Calculations on the (110) surface of CsCl-type RbBr in Pm-3m (17.3 Å film) with PBE0@PBE yield an ionization energy of 6.51 eV.
With GGA-PBE, we obtain for NaBiSSe(11-20) surface in R3m (8.2-Å-thick slab) an ionization energy of 4.78 eV.
With PBE+D3(BJ), we obtain for the (100) surface plane of CuInSe2 (copper indium diselenide) in Pmn21 (8.3-Å-thick slab) an ionization energy of 4.92 eV. In the lab, CuInSe2 (I-42d) shows an ionisation energy of 5.65 eV (single crystal, (011) face, photoelectron spectroscopy).
Calculations on a neutral tellurium vacancy in a sheet of InTe (indium monotelluride) (36-atom supercell) with AM05 yield an ionization energy of 5.13 eV.